{"formula": "trigonal AlBP2", "sg": "P-3m1, No. 164", "xc": "PBE+D3(BJ)", "volumetric mass density [g/cm³]": 2.911, "mean NN distance [Å]": 2.105, "lattice parameter along the a axis [Å]": 3.258, "length of lattice vector c [Å]": 12.38, "mean distance d_avg of the 3 nearest atoms from the P site [Å]": 2.178}
{"formula": "orthorhombic strontium hafnate", "sg": "Imma, No. 74", "xc": "SevenNet-l3i5 (machine-learned potential)", "average volume per atom [Å³/atom]": 13.9}
{"formula": "In3GaSe4", "sg": "P3m1", "case": "+1.5% uniaxial strain along [1-100], other dimensions held", "xc": "PBE+D3(BJ)", "remark": "doubtful: the gap is so narrow that the bands may be inverted", "CBM effective mass [m_0]": 0.06}
{"formula": "Na2MnGeS4", "sg": "I-42m", "case": "-3.6% biaxial strain in the (110) plane, other dimensions held", "xc": "MACE-MPA-0 (machine-learned potential)", "strain energy [meV/atom]": 14.61, "avg. in-plane stress (+ = tension) [GPa]": -3.245}
{"formula": "brookite titanium dioxide", "sg": "Pbca, No. 61", "case": "-1.5% [010] uniaxial strain", "xc": "PBE", "average volume per atom [Å³/atom]": 11.0, "measured": "unstrained TiO2 (Pbca): volume = 10.72 Å³/atom (diffraction)"}
{"formula": "orthorhombic Sc5InN6", "sg": "Cmmm, No. 65", "xc": "SevenNet-l3i5 (machine-learned potential)", "Voigt–Reuss–Hill shear modulus [GPa]": 122.6, "VRH Young's modulus [GPa]": 304.5, "Voigt-Reuss-Hill Poisson ratio ν_VRH": 0.242, "longitudinal sound velocity v_l (polycrystalline) [km s⁻¹]": 8.511, "polycrystalline shear wave velocity [km s⁻¹]": 4.965, "θ_D from the mean sound velocity [K]": 720.4}
{"formula": "cubic tin disulfide", "sg": "Fd-3m, No. 227", "case": "ε = +2% along [110], all other strain components zero", "xc": "r²SCAN", "mean NN distance [Å]": 2.579, "shortest S–neighbor distance in the first coordination shell [Å]": 2.579, "maximum first-shell bond length around sulfur [Å]": 2.596}
{"formula": "rhombohedral In4PAs2Sb", "sg": "R3m, No. 160", "case": "-2.25% (0001) biaxial strain", "xc": "GFN1-xTB (tight binding)", "average volume per atom [Å³/atom]": 28.5}
{"formula": "MgIn2Se4", "sg": "I-42d", "xc": "PBE+D3(BJ)", "remark": "without LO-TO splitting", "maximum zone-center phonon frequency (no LO-TO splitting) [cm⁻¹]": 285}
{"formula": "rhombohedral Li2TaNbO6", "sg": "R3, No. 146", "case": "-3% [0001] uniaxial strain", "xc": "PBEsol", "strain energy [meV/atom]": 6.525, "applied uniaxial stress (σ > 0 for tension) [GPa]": -6.361}
{"formula": "α-cadmium orthotellurate", "case": "+2% (001) biaxial strain", "xc": "PBEsol", "maximum first-shell bond length around oxygen [Å]": 1.965, "strain component in the direction normal to (001) [%]": -2.325}
{"formula": "Pb2ZrHfO6", "sg": "P4/mmm", "case": "on the lattice of Pb2ZrTiO6", "xc": "PBEsol", "CBM effective mass [m_0]": 0.25}
{"formula": "monoclinic ordered Al0.5In0.5N", "sg": "Cm, No. 8", "case": "+1.5% (001) biaxial strain", "xc": "r²SCAN", "lattice parameter along the a axis [Å]": 12.30, "lattice parameter b [Å]": 3.353, "length of lattice vector c [Å]": 5.751, "volumetric mass density [g/cm³]": 5.408, "mean NN distance [Å]": 1.968, "shortest In–neighbor distance in the first coordination shell [Å]": 2.111}
{"formula": "tetragonal K2TaSbO6", "sg": "P4/mmm, No. 123", "xc": "PBEsol", "B_0 [GPa]": 183}
{"formula": "PtPdSi2", "sg": "Pmn21", "case": "+2.4% uniaxial strain along [100]", "xc": "PBEsol", "lattice parameter along the a axis [Å]": 3.619, "lattice parameter b [Å]": 5.511, "length of lattice vector c [Å]": 5.928, "volumetric mass density [g/cm³]": 10.05, "mean NN distance [Å]": 2.420, "shortest Pd–neighbor distance in the first coordination shell [Å]": 2.410}
{"formula": "rhombohedral BaCr2Fe2O7", "sg": "R32, No. 155", "xc": "PBE+U", "net spin moment [μB per atom]": 0.00}
{"formula": "orthorhombic Ca3Mn2O7", "sg": "Cmcm, No. 63", "case": "-3.6% [001] uniaxial strain", "xc": "MACE-MPA-0+D3(BJ) (machine-learned potential)", "strain energy [meV/atom]": 9.820, "applied uniaxial stress (σ > 0 for tension) [GPa]": -7.863}
{"formula": "tetragonal SrCdO2", "sg": "P4/mmm, No. 123", "xc": "CHGNet 0.3.0 (machine-learned potential)", "average volume per atom [Å³/atom]": 16.2}
{"formula": "monoclinic Hf2TiVO8", "sg": "Cm, No. 8", "case": "-2% (100) biaxial strain", "xc": "r²SCAN", "net spin moment [μB per atom]": 0.08}
{"formula": "tetragonal praseodymium cuprate", "sg": "I4/mmm, No. 139", "xc": "r²SCAN", "remark": "4f moments left out", "average DOS within approximately ±0.2 eV of the Fermi level [states/eV per atom]": 0.104, "maximum spin magnetic moment on a single atom [μ_B]": 0.043, "measured": "ordered moment = 0.45 μB (single crystal, for Cu, 20 K, single-crystal neutron diffraction)"}
{"formula": "trigonal ordered AlP0.5As0.5", "sg": "P3m1, No. 156", "case": "lattice parameters set to Ga2PAs values", "xc": "PBE", "Voigt–Reuss–Hill shear modulus [GPa]": 41.98, "VRH Young's modulus [GPa]": 105.8, "c11 [GPa]": 135.5, "c12 [GPa]": 49.22, "c13 [GPa]": 34.47}
{"formula": "SnOS", "sg": "P213", "xc": "r2SCAN0", "calculated band gap [eV]": 1.53}
{"formula": "trigonal Ti2Si3C5", "sg": "P3m1, No. 156", "case": "under 8 GPa pressure", "xc": "PBE", "harmonic average of the effective mass of holes over crystal directions [m_0]": 1.627}
{"formula": "rhombohedral HfVO4", "sg": "R-3m, No. 166", "xc": "CHGNet 0.3.0 (machine-learned potential)", "c11 [GPa]": 300.0, "c12 [GPa]": 213.8, "c13 [GPa]": 221.0, "c33 [GPa]": 335.6, "c44 [GPa]": 120.4}